Simulation summary

When Co2NiSi6 (space group I4/mmm) (+1% uniaxial strain along [110]) is calculated with PET-OMAD-S (machine-learned potential), the average volume per atom is 12.6 Å3/atom.
We ran DFT-PBE on MgCu2PbTe4 (space group I-4) and found that its volumetric mass density is 5.686 g/cm3, its mean nearest-neighbor separation is 2.675 Å, its unit cell dimension a is 6.327 Å, its lattice parameter c is 12.68 Å and its average of the 4 shortest interatomic distances from the Pb site is 2.989 Å.
We ran DFT-PBE on ordered YCl1.5Br1.5 (space group Pm, no. 6) (remark: doubtful) and found that its electron band mass is 1.64 m_e.
When C2Cr3N (space group P-62m, no. 189) (+1.6% biaxial strain in the (0001) plane, other dimensions held) is calculated with LDA (VWN) (remark: doubtful), the average DOS within approximately ±0.2 eV of the Fermi level is 0.410 states/eV per atom.
In experiments on Ge (4-layer polytype, P63/mmc) at ambient pressure, the highest zone-centre phonon is 299 cm⁻¹ (powder, Raman). When hexagonal-diamond Ge (space group P63/mmc) (at 3 GPa) is calculated with PET-MAD-S 1.6 (machine-learned potential) (remark: without LO-TO splitting), the highest phonon wavenumber at q = 0 (without LO–TO splitting) is 306 cm^-1.
When O7ScSi2Y (space group C2, no. 5) (+3.6% biaxial strain in the (001) plane) is calculated with r2SCAN+D3(BJ)-ATM (remark: doubtful), the electron band mass is 1.29 m_e.
In experiments on unstrained GaAs (F-43m), the highest zone-centre phonon is 267.5 cm⁻¹ (zone-centre TO phonon). When zinc-blende GaAs (space group F-43m) (-2.4% biaxial strain in the (001) plane, other dimensions held) is calculated with GFN1-xTB (tight binding) (remark: without LO-TO splitting), the highest phonon wavenumber at q = 0 (without LO–TO splitting) is 235 cm^-1.
When BaAl2HfO6 (space group P4/mmm) is calculated with DFT (r2SCAN) (remark: doubtful), the orientationally averaged effective hole mass (harmonic average) is 2.227 m_e.
When CdIn5Li6 (space group P3m1, no. 156) (-1.6% biaxial strain in the (0001) plane) is calculated with DFT-PBE (remark: doubtful), the average DOS within approximately ±0.4 eV of the Fermi level is 0.137 states/eV per atom.
In the lab, CdS (P63mc) shows a volume of 25.12 Å³/atom (diffraction). We ran DFT-PBEsol on wurtzite CdS and found that its average volume per atom is 24.8 Å3/atom.
We ran PBE+D3(BJ) on MoS4V (space group P-3m1, no. 164) and found that its unit cell dimension a is 3.144 Å, its lattice parameter c is 23.65 Å, its volumetric mass density is 4.514 g/cm3 and its mean nearest-neighbor separation is 2.369 Å.
When Ba3In2O6 (space group I4/mmm, no. 139) is calculated with DFT-PBE, the electron band mass is 0.30 m_e.
When ordered Ta0.5Nb0.5C (space group P-6, no. 174) is calculated with DFT-PBEsol (remark: doubtful: it includes the strain energy of another functional's geometry), the formation enthalpy is -0.12 eV per atom.
We ran DFT (r2SCAN) on Al2LaLuO6 (space group P-3m1, no. 164) and found that its electron band mass is 0.40 m_e.
When NbSnS2Se2 (space group P3m1) (-1.6% biaxial strain in the (0001) plane) is calculated with vdW-DF-cx, the average DOS within approximately ±0.2 eV of the Fermi level is 0.390 states/eV per atom.
We ran HSE06@PBE on AlAs2In2P (space group Cm, no. 8) (at 2 GPa) and found that its theoretical bandgap is 1.31 eV.